DFT results

formula; symmetry; system; functional; remark; result; expt.
Ba2ThAg2Se5; C2/m, No. 12; -; HSE03; -; theoretical E_g^dir 1.922 eV; -
AuCoS2; R-3m; -; HSE06; -; theoretical E_g^dir 2.644 eV; -
Ca2MgAsSb; Cmc21; (100) surface, 4.4 Å film; HSE12s+SOC; -; theoretical E_g^dir 0.864 eV; -
Ga2AlPAs2(010); Imm2, No. 44; 11.9 Å slab; HSE06; -; theoretical E_g^dir 2.210 eV; -
KLiZnTe2; I-4m2; -; HSEsol; -; theoretical E_g^dir 2.368 eV; -
ordered Mg2Si0.25Sn0.75; -; thin film exposing the (111) face, around 12 angstroms thick, outermost magnesium swapped out for mercury; HISS+SOC; doubtful: the gap is so narrow that the bands may be crossed or inverted; theoretical E_g^dir 0.067 eV; -
ordered In0.8Ga0.2As; I-4, No. 82; -; HISS; -; "theoretical E_g^dir 0.825 eV; directionally averaged hole effective mass (harmonic mean) 0.102 m₀"; In0.8Ga0.2As (alloy, zinc blende, F-43m): band gap = 0.55 eV (film, 77 K, photoluminescence)
Sr2GeO4; P21/m; (010) surface, 14.6 Å film; HSE06; -; theoretical E_g^dir 4.891 eV; -
In2Ga2BAs5(010); Cm, No. 8; 7.9 Å slab; HSEsol; -; theoretical E_g^dir 1.463 eV; -
SrHOCl(11-20); P63mc, No. 186; 4.1 Å slab; r2SCAN+D4; -; theoretical E_g^dir 4.993 eV; -
BaMg2As2; I4/mmm; -; HISS+SOC; -; theoretical E_g^dir 1.869 eV; -
CoAlCl6; C2, No. 5; ultrathin sheet, layer count 1; evGW0@r2SCAN; -; theoretical E_g^dir 5.720 eV; -
Zn6S5Se; P31m; (10-10) surface, 5.7 Å film; GAM; -; theoretical E_g^dir 2.815 eV; -
CoPTe; Pca21; -; evGW0@PBEsol; -; theoretical E_g^dir 1.038 eV; -
MgCu2Se2; R-3m; -; HSEsol; -; theoretical E_g^dir 1.271 eV; -
LuO2(010); C2/m, No. 12; 5.3 Å slab; HSE06; -; theoretical E_g^dir 3.365 eV; -